Computed values

compound & space group & system & method & remark & electron affinity χ [eV] & measured \\
\hline
germanium monotelluride & Ibam & free-standing 2D crystal, 2 layers & LDA & - & 4.87 & GeTe (R3m): electron affinity 4.2 eV (2e+20 carriers per cm³, from Al-Al2O3-GeTe junction, tunnelling) \\
BeSnP₂ & I-42d & (1 1 0) slab, 7.6 Å film & BLYP & - & 4.29 & - \\
ordered Hg₀.₅Zn₀.₅Se₀.₅Te₀.₅ & R3m & (11-20) slab, 4.3 Å film & HSE06 & - & 3.44 & - \\
wurtzite zinc(II) sulfide & - & (11-20) slab, 5.8 Å film & r²SCAN & - & 3.17 & ZnS (phase not stated): electron affinity 3.9 eV (300 K) \\
HfNCl & Pmmn & sheet, 1 layer & HSE03 & - & 3.70 & - \\
rhombohedral germanium monoselenide & R3m & free-standing 2D crystal, 1 layer & GGA-PBE & doubtful & 3.75 & GeSe (Pnma): electron affinity 4.27 eV (ionisation energy less the band gap) \\
Pb₃CdTe₄ & C2/m & (1 0 0) slab, 14.6 Å film & GGA-PBEsol & - & 3.39 & - \\
GaS & P63mc & sheet, 2 layers & r²SCAN+rVV10 & - & 3.84 & - \\